1. BaGe3O4 (P-62c), +0.8% biaxial strain in the (10-10) plane: B3LYP theoretical energy band gap 3.7 eV
2. Mg3La4Ge (P4/mmm), +0.5% biaxial strain in the (110) plane: r2SCAN theoretical energy band gap 0.0 eV
3. ScBaO₆I (P312), in the BaGdO₆I lattice: LC-ωPBE theoretical energy band gap 9.1 eV
4. CZGeSe (Pmn2₁), biaxial ε∥ = -0.8%, (100) plane: HSE06 theoretical energy band gap 1.0 eV [experiment: unstrained Cu2ZnGeSe4 (I-4): band gap 1.38 eV (powder, diffuse reflectance)]
5. Hg₂PbS₃ (P3m1), in the PbCd₂S₃ lattice: LDA theoretical energy band gap 0.4 eV
6. TiCaBr₅ (C2/c): HISS theoretical energy band gap 3.8 eV
7. CrB-type manganese monoboride, biaxial ε∥ = +1%, (001) plane: HISS theoretical energy band gap 0.0 eV [experiment: unstrained MnB (Pnma): band gap 0 eV (a metal, no gap)]
8. LiNbO3-type zinc metatitanate: PBEsol+U theoretical energy band gap 3.4 eV [experiment: ZnTiO3 (R-3): band gap 3.1 eV]